DFT results

formula; symmetry; case; theory; remark; result; lab value
CuTa3; Pm-3n; -; r²SCAN; -; length of lattice vector a 5.097 angstrom; -
Zr6InBi; Pm-3; -; r²SCAN; -; "length of lattice vector a 5.673 angstrom; ρ 7.923 g/cm3; nearest-neighbor distance averaged over all atoms 2.888 angstrom; average distance between Bi and its 12 nearest neighbours 3.181 angstrom"; -
Al2CS; P-4m2; P substituting for C, 1 in 8; r²SCAN; -; "length of lattice vector a 3.489 angstrom; lattice constant c 5.156 angstrom; average distance from the dopant site to its 4 nearest neighbors 2.315 angstrom; ΔV_atom/V_atom 3.502 %"; -
AgPt4Zn5; P4/mmm; -; r²SCAN; -; "length of lattice vector a 2.856 angstrom; lattice constant c 17.73 angstrom; ρ 13.96 g/cm3; nearest-neighbor distance averaged over all atoms 2.663 angstrom; min. internuclear distance 2.633 angstrom"; -
M'-O4TaY; P2/c; In incorporated on the Ta sublattice, 1 of 4 replaced; r²SCAN; -; "length of lattice vector a 5.194 angstrom; unit-cell parameter b 5.469 angstrom; lattice constant c 5.303 angstrom; average distance from the dopant site to its 6 nearest neighbors 2.164 angstrom; ΔV_atom/V_atom 1.776 %"; -
orthorhombic CuO2Sr; -; Ru incorporated on the Cu sublattice, 1 of 8 replaced; r²SCAN; -; "length of lattice vector a 3.597 angstrom; unit-cell parameter b 16.25 angstrom; lattice constant c 3.969 angstrom; average distance from the dopant site to its 4 nearest neighbors 1.942 angstrom; ΔV_atom/V_atom 1.768 %"; -
AlIrMnNb; F-43m; Ga incorporated on the Al sublattice, 25% Ga doping; r²SCAN; -; "length of lattice vector a 6.088 angstrom; average distance from the dopant site to its 8 nearest neighbors 2.644 angstrom; ΔV_atom/V_atom 0.067 %"; -
F6GaTi; R-3; Co incorporated on the Ti sublattice, 1 of 4 replaced; r²SCAN; -; "length of lattice vector a 5.049 angstrom; lattice constant c 13.42 angstrom; average distance from the dopant site to its 6 nearest neighbors 2.032 angstrom; ΔV_atom/V_atom -0.642 %"; -
CaCoP2Rh; I-4m2; -; r²SCAN; -; "length of lattice vector a 3.963 angstrom; lattice constant c 9.543 angstrom"; -
Mo3Rh5; Amm2; -; r²SCAN; -; "length of lattice vector a 4.372 angstrom; unit-cell parameter b 5.457 angstrom; lattice constant c 9.550 angstrom"; -
HfPd5Al; P4/mmm; Cd substituting for Pd (12-fold site), 1 in 20; r²SCAN; -; "length of lattice vector a 4.055 angstrom; lattice constant c 6.844 angstrom; average distance from the dopant site to its 12 nearest neighbors 2.855 angstrom; ΔV_atom/V_atom 1.185 %"; -
wurtzite ZnSe; P63mc; Ca substituting for Zn, 1 in 24; r²SCAN; -; "length of lattice vector a 4.030 angstrom; lattice constant c 6.595 angstrom; average distance from the dopant site to its 4 nearest neighbors 2.759 angstrom; ΔV_atom/V_atom 1.911 %"; -
beta-BiO4Ta; -; Lu incorporated on the Ta sublattice (site 1 of 2), 1 of 4 replaced; HSE06; -; "length of lattice vector a 5.452 angstrom; unit-cell parameter b 7.942 angstrom; lattice constant c 7.751 angstrom; average distance from the dopant site to its 6 nearest neighbors 2.208 angstrom; ΔV_atom/V_atom 0.691 %"; -
BiGe2SbSe5; Cm; -; r²SCAN; -; "length of lattice vector a 12.87 angstrom; unit-cell parameter b 5.760 angstrom; lattice constant c 9.090 angstrom"; -
y-O7Si2Y2; -; W incorporated on the Y sublattice, 1 of 8 replaced; HSE06; -; "length of lattice vector a 5.026 angstrom; unit-cell parameter b 8.025 angstrom; lattice constant c 7.304 angstrom; ΔV_atom/V_atom -1.460 %"; -
AlCuPt2; P4/mmm; Mn incorporated on the Pt sublattice, 1 of 16 replaced; r²SCAN; -; "length of lattice vector a 3.950 angstrom; lattice constant c 3.532 angstrom; average distance from the dopant site to its 12 nearest neighbors 2.702 angstrom; ΔV_atom/V_atom 0.206 %"; -
TiS3; P21/m; Bi substituting for S (site 2 of 3), 1 in 24; r2SCAN+D3(BJ); -; "length of lattice vector a 5.008 angstrom; unit-cell parameter b 3.390 angstrom; lattice constant c 8.936 angstrom; mean dopant–nearest-neighbour distance 2.498 angstrom; ΔV_atom/V_atom 2.111 %"; -
MgNaSb; P4/nmm; Sc incorporated on the Mg sublattice, 1 of 8 replaced; r²SCAN; -; "length of lattice vector a 4.650 angstrom; lattice constant c 7.654 angstrom; average distance from the dopant site to its 12 nearest neighbors 3.276 angstrom; ΔV_atom/V_atom 0.606 %"; -
Al3NiTa2; R-3m; In incorporated on the Al sublattice, 1 of 12 replaced; r²SCAN; -; "length of lattice vector a 5.110 angstrom; lattice constant c 11.83 angstrom; average distance from the dopant site to its 6 nearest neighbors 2.588 angstrom; ΔV_atom/V_atom 1.808 %"; -
HO2Tb; P2_1/m; -; PBEsol; -; "length of lattice vector a 4.297 angstrom; unit-cell parameter b 3.632 angstrom; lattice constant c 5.973 angstrom; ρ 7.213 g/cm3; nearest-neighbor distance averaged over all atoms 1.625 angstrom; conventional unit-cell parameter β 108.6 degrees"; a = 6.04, b = 3.69, c = 4.33 Å (X-ray diffraction, on the paper's own axes), density = 6980 kg/m³ (monoclinic)
AlRu4Ta3; R-3m; -; r²SCAN; -; "length of lattice vector a 4.382 angstrom; lattice constant c 21.77 angstrom; ρ 13.40 g/cm3; nearest-neighbor distance averaged over all atoms 2.663 angstrom; min. internuclear distance 2.652 angstrom"; -
Al2IrV; Fm-3m; -; PBEsol; -; "length of lattice vector a 6.044 angstrom; ρ 8.939 g/cm3; nearest-neighbor distance averaged over all atoms 2.617 angstrom; min. internuclear distance 2.617 angstrom"; -
zinc-blende AsIn; F-43m; Mn incorporated on the In sublattice, 6.25% Mn doping; r²SCAN; -; "length of lattice vector a 6.082 angstrom; average distance from the dopant site to its 4 nearest neighbors 2.507 angstrom; ΔV_atom/V_atom -1.310 %"; -
C4HfMoZr2; P-1; -; r²SCAN; -; "length of lattice vector a 3.247 angstrom; unit-cell parameter b 5.615 angstrom; lattice constant c 5.630 angstrom"; -
N2SiSnTi4; P-6m2; Cl incorporated on the N sublattice, 1 of 8 replaced; r²SCAN; -; "length of lattice vector a 3.105 angstrom; average distance from the dopant site to its 6 nearest neighbors 2.334 angstrom; ΔV_atom/V_atom 3.529 %"; -
As2Ba2Ca2O; I4/mmm; S incorporated on the As sublattice, 1 of 10 replaced; r²SCAN; -; "length of lattice vector a 4.699 angstrom; lattice constant c 16.87 angstrom; average distance from the dopant site to its 9 nearest neighbors 3.317 angstrom; ΔV_atom/V_atom -1.282 %"; -
ordered In0.625Ga0.375P; R3m; Al incorporated on the Ga sublattice (site 1 of 3), 16.7% Al doping; HSE06; -; "length of lattice vector a 4.060 angstrom; lattice constant c 79.70 angstrom; average distance from the dopant site to its 4 nearest neighbors 2.425 angstrom; ΔV_atom/V_atom 0.042 %"; -
Nb4InC2Bi; P-6m2; -; r²SCAN; -; "length of lattice vector a 3.292 angstrom; lattice constant c 13.91 angstrom; ρ 9.154 g/cm3; nearest-neighbor distance averaged over all atoms 2.412 angstrom; min. internuclear distance 2.207 angstrom"; -
N2O2Pt; R-3m; Co incorporated on the Pt sublattice, 1 of 7 replaced; r2SCAN+rVV10; -; "length of lattice vector a 3.121 angstrom; lattice constant c 23.73 angstrom; average distance from the dopant site to its 6 nearest neighbors 2.014 angstrom; ΔV_atom/V_atom -0.309 %"; -
AgInSe2; R-3m; C incorporated on the Se sublattice, 12.5% C doping; r²SCAN; -; "length of lattice vector a 3.901 angstrom; lattice constant c 19.93 angstrom; average distance from the dopant site to its 6 nearest neighbors 2.641 angstrom; ΔV_atom/V_atom -2.799 %"; -
Bi2O2Se; I4/mmm; Ga incorporated on the Bi sublattice, 25% Ga doping; HSE06; -; "length of lattice vector a 3.844 angstrom; lattice constant c 12.41 angstrom; average distance from the dopant site to its 4 nearest neighbors 1.898 angstrom; ΔV_atom/V_atom -0.291 %"; -
CrFeIr6; Pmma; -; r²SCAN; not the ground state; "length of lattice vector a 5.393 angstrom; unit-cell parameter b 3.812 angstrom; lattice constant c 10.78 angstrom; ρ 18.91 g/cm3; nearest-neighbor distance averaged over all atoms 2.678 angstrom; average distance between Cr and its 12 nearest neighbours 2.690 angstrom"; -